Calculated properties

cubic gallium(III) phosphide, at 0.5 GPa by PBEsol on HSE06 bands + spin-orbit coupling => electron mobility at 300 K (mean over directions) 282.9 cm²/(V s), hole mobility at 300 K (mean over directions) 246.7 cm²/(V s); vs experimental value: GaP (F-43m) at ambient pressure: electron mobility = 160 cm²/(V s) (low-field), hole mobility = 150 cm²/(V s) (298 K)
3C-SiC in F-43m, +3% biaxial strain in the (110) plane by PBEsol on HSE06 bands + spin-orbit coupling => electron mobility at 300 K (mean over directions) 1717 cm²/(V s), electron mobility at 300 K (in the strained plane, on average) 1802 cm²/(V s), electron mobility at 300 K (normal to the strained plane) 1548 cm²/(V s), hole mobility at 300 K (mean over directions) 385.1 cm²/(V s), hole mobility at 300 K (in the strained plane, on average) 165.6 cm²/(V s), hole mobility at 300 K (normal to the strained plane) 823.9 cm²/(V s); vs experimental value: unstrained SiC (F-43m): electron mobility = 800 cm²/(V s) (295 K, Hall mobility), hole mobility = 100 cm²/(V s) (295 K, Hall mobility)
platinum monosulfide (PtS) in P42/mmc, no. 131, -0.5% [001] uniaxial strain by PBEsol on HSE06 bands + spin-orbit coupling => electron mobility at 300 K (mean over directions) 373.8 cm²/(V s), electron mobility at 300 K (along the stress) 606.5 cm²/(V s), electron mobility at 300 K (across the stress, on average) 257.5 cm²/(V s)
zinc-blende cadmium(II) telluride in F-43m, no. 216, (001) in-plane biaxial strain of +1.2% by PBEsol on HSE06 bands + spin-orbit coupling => electron mobility at 300 K (mean over directions) 1292 cm²/(V s), electron mobility at 300 K (in the strained plane, on average) 1288 cm²/(V s), electron mobility at 300 K (normal to the strained plane) 1300 cm²/(V s), hole mobility at 300 K (mean over directions) 117.0 cm²/(V s), hole mobility at 300 K (in the strained plane, on average) 103.7 cm²/(V s), hole mobility at 300 K (normal to the strained plane) 143.8 cm²/(V s); vs experimental value: CdTe (F-43m): hole mobility = 100 cm²/(V s) (300 K, undoped); unstrained CdTe (zincblende, F-43m): electron mobility = 1050 cm²/(V s) (300 K, high purity)
AlBN2 in R3m, no. 160 by PBEsol on HSE06 bands + spin-orbit coupling => electron mobility at 300 K (mean over directions) 247.8 cm²/(V s), electron mobility at 300 K (in the basal plane) 215.7 cm²/(V s), electron mobility at 300 K (along c) 312.1 cm²/(V s), electron mobility at 300 K (in the strained plane, on average) 215.7 cm²/(V s), electron mobility at 300 K (normal to the strained plane) 312.1 cm²/(V s)
B2AsSb in P-4m2, no. 115 by PBEsol on HSE06 bands + spin-orbit coupling (remark: doubtful) => electron mobility at 300 K (mean over directions) 543.6 cm²/(V s), electron mobility at 300 K (in the basal plane) 576.1 cm²/(V s), electron mobility at 300 K (in the strained plane, on average) 527.4 cm²/(V s), electron mobility at 300 K (normal to the strained plane) 576.1 cm²/(V s), hole mobility at 300 K (mean over directions) 2778 cm²/(V s), hole mobility at 300 K (in the basal plane) 2756 cm²/(V s)
AlBAs2 in P-4m2, no. 115, +0.5% [100] uniaxial strain by PBEsol on HSE06 bands + spin-orbit coupling (remark: doubtful) => electron mobility at 300 K (mean over directions) 196.5 cm²/(V s), electron mobility at 300 K (along the stress) 238.9 cm²/(V s), hole mobility at 300 K (mean over directions) 786.1 cm²/(V s), hole mobility at 300 K (along the stress) 488.8 cm²/(V s), hole mobility at 300 K (across the stress, on average) 934.7 cm²/(V s)
zinc-blende cadmium(II) selenide, -2.4% [001] uniaxial strain by PBEsol on HSE06 bands + spin-orbit coupling => electron mobility at 300 K (mean over directions) 758.6 cm²/(V s), electron mobility at 300 K (along the stress) 760.0 cm²/(V s), electron mobility at 300 K (across the stress, on average) 758.0 cm²/(V s), hole mobility at 300 K (mean over directions) 61.27 cm²/(V s), hole mobility at 300 K (along the stress) 79.42 cm²/(V s), hole mobility at 300 K (across the stress, on average) 52.19 cm²/(V s); vs experimental value: unstrained CdSe (zincblende, F-43m): hole mobility = 10 cm²/(V s) (intrinsic); unstrained CdSe (β, F-43m): electron mobility = 500 cm²/(V s) (single crystal, 300 K, largest measured, nearly pure)
zinc-blende ZnSe in F-43m, no. 216, (110) in-plane biaxial strain of +2% by PBEsol on HSE06 bands + spin-orbit coupling => electron mobility at 300 K (mean over directions) 742.1 cm²/(V s), electron mobility at 300 K (in the strained plane, on average) 752.2 cm²/(V s), electron mobility at 300 K (normal to the strained plane) 722.0 cm²/(V s), hole mobility at 300 K (mean over directions) 98.29 cm²/(V s), hole mobility at 300 K (in the strained plane, on average) 55.95 cm²/(V s), hole mobility at 300 K (normal to the strained plane) 183.0 cm²/(V s); vs experimental value: ZnSe (F-43m): hole mobility = 28 cm²/(V s) (300 K, undoped); unstrained ZnSe (F-43m): electron mobility = 0.053 m²/(V s), or 530 cm²/(V s) (300 K)
rock-salt SrSe in Fm-3m, +1.5% uniaxial strain along [001] by PBEsol on HSE06 bands + spin-orbit coupling => electron mobility at 300 K (mean over directions) 51.08 cm²/(V s), electron mobility at 300 K (along the stress) 52.21 cm²/(V s), electron mobility at 300 K (across the stress, on average) 50.51 cm²/(V s)
ZnSiN2 in P3m1, -1% biaxial strain in the (10-10) plane by PBEsol on HSE06 bands + spin-orbit coupling => electron mobility at 300 K (mean over directions) 437.0 cm²/(V s), electron mobility at 300 K (in the strained plane, on average) 415.4 cm²/(V s), electron mobility at 300 K (normal to the strained plane) 480.3 cm²/(V s), hole mobility at 300 K (mean over directions) 40.73 cm²/(V s), hole mobility at 300 K (in the strained plane, on average) 46.34 cm²/(V s), hole mobility at 300 K (normal to the strained plane) 29.52 cm²/(V s)
HfSiC2 in P3m1, no. 156, -2.4% [1-100] uniaxial strain by PBEsol on HSE06 bands + spin-orbit coupling (remark: doubtful) => electron mobility at 300 K (mean over directions) 535.6 cm²/(V s), electron mobility at 300 K (along the stress) 736.3 cm²/(V s), electron mobility at 300 K (across the stress, on average) 435.3 cm²/(V s)
antifluorite disodium telluride, -0.8% [110] uniaxial strain by PBEsol on HSE06 bands + spin-orbit coupling => electron mobility at 300 K (mean over directions) 130.4 cm²/(V s), electron mobility at 300 K (along the stress) 130.5 cm²/(V s), electron mobility at 300 K (across the stress, on average) 130.3 cm²/(V s)
2H-SnS2 in P-3m1 by PBEsol on HSE06 bands + spin-orbit coupling => electron mobility at 300 K (mean over directions) 77.08 cm²/(V s), electron mobility at 300 K (in the basal plane) 81.70 cm²/(V s), electron mobility at 300 K (along c) 67.84 cm²/(V s), electron mobility at 300 K (in the strained plane, on average) 81.70 cm²/(V s), electron mobility at 300 K (normal to the strained plane) 67.84 cm²/(V s), hole mobility at 300 K (mean over directions) 15.78 cm²/(V s); vs experimental value: electron mobility = 50 cm²/(V s) (single crystal), electron mobility = 46 cm²/(V s) (single crystal, 298 K, n-type, vapor transport, annealed 500 C in <1 atm sulfur)
antifluorite disodium sulfide in Fm-3m, no. 225, at 1.5 GPa by PBEsol on HSE06 bands + spin-orbit coupling => electron mobility at 300 K (mean over directions) 95.91 cm²/(V s)
rock-salt SrS in Fm-3m by PBEsol on HSE06 bands + spin-orbit coupling => electron mobility at 300 K (mean over directions) 55.30 cm²/(V s)
NaInO2 in R-3m, +1.2% biaxial strain in the (0001) plane by PBEsol on HSE06 bands + spin-orbit coupling => electron mobility at 300 K (mean over directions) 185.4 cm²/(V s), electron mobility at 300 K (in the strained plane, on average) 205.1 cm²/(V s), electron mobility at 300 K (normal to the strained plane) 146.0 cm²/(V s)
GaBNP in P3m1, no. 156, (0001) in-plane biaxial strain of +1.2% by PBEsol on HSE06 bands + spin-orbit coupling => electron mobility at 300 K (mean over directions) 955.9 cm²/(V s), electron mobility at 300 K (in the strained plane, on average) 842.6 cm²/(V s), electron mobility at 300 K (normal to the strained plane) 1182 cm²/(V s), hole mobility at 300 K (mean over directions) 189.1 cm²/(V s), hole mobility at 300 K (in the strained plane, on average) 245.5 cm²/(V s), hole mobility at 300 K (normal to the strained plane) 76.25 cm²/(V s)
ordered Mg0.5Zn0.5O in R-3m, no. 166 by PBEsol on HSE06 bands + spin-orbit coupling => electron mobility at 300 K (mean over directions) 234.2 cm²/(V s), electron mobility at 300 K (in the basal plane) 222.5 cm²/(V s), electron mobility at 300 K (along c) 257.6 cm²/(V s), electron mobility at 300 K (along the stress) 222.5 cm²/(V s), electron mobility at 300 K (across the stress, on average) 240.1 cm²/(V s)
zinc-blende indium(III) phosphide in F-43m, no. 216, +1.2% [110] uniaxial strain by PBEsol on HSE06 bands + spin-orbit coupling => electron mobility at 300 K (mean over directions) 3798 cm²/(V s), electron mobility at 300 K (along the stress) 3808 cm²/(V s), electron mobility at 300 K (across the stress, on average) 3793 cm²/(V s), hole mobility at 300 K (mean over directions) 196.4 cm²/(V s), hole mobility at 300 K (along the stress) 131.0 cm²/(V s), hole mobility at 300 K (across the stress, on average) 229.1 cm²/(V s); vs experimental value: unstrained InP (cubic, F-43m): hole mobility = 150 cm²/(V s) (300 K); unstrained InP (sphalerite, F-43m): electron mobility = 4600 cm²/(V s) (298 K)
zinc-blende boron monoarsenide, at 16 GPa by PBEsol on HSE06 bands + spin-orbit coupling => electron mobility at 300 K (mean over directions) 1471 cm²/(V s), hole mobility at 300 K (mean over directions) 2020 cm²/(V s)
argutite (germanium oxide), (001) in-plane biaxial strain of -1.5% by PBEsol on HSE06 bands + spin-orbit coupling => electron mobility at 300 K (mean over directions) 417.2 cm²/(V s), electron mobility at 300 K (in the strained plane, on average) 365.3 cm²/(V s), electron mobility at 300 K (normal to the strained plane) 521.1 cm²/(V s)
ordered AlP0.5Sb0.5 in P-4m2, no. 115 by PBEsol on HSE06 bands + spin-orbit coupling => electron mobility at 300 K (mean over directions) 672.1 cm²/(V s), electron mobility at 300 K (in the basal plane) 600.0 cm²/(V s), electron mobility at 300 K (along c) 816.3 cm²/(V s), electron mobility at 300 K (along the stress) 600.0 cm²/(V s), electron mobility at 300 K (across the stress, on average) 708.2 cm²/(V s), hole mobility at 300 K (mean over directions) 650.1 cm²/(V s)
antifluorite dilithium selenide, (001) in-plane biaxial strain of +0.5% by PBEsol on HSE06 bands + spin-orbit coupling => electron mobility at 300 K (mean over directions) 115.1 cm²/(V s), electron mobility at 300 K (in the strained plane, on average) 122.5 cm²/(V s), electron mobility at 300 K (normal to the strained plane) 100.4 cm²/(V s), hole mobility at 300 K (mean over directions) 26.62 cm²/(V s), hole mobility at 300 K (in the strained plane, on average) 26.23 cm²/(V s), hole mobility at 300 K (normal to the strained plane) 27.42 cm²/(V s)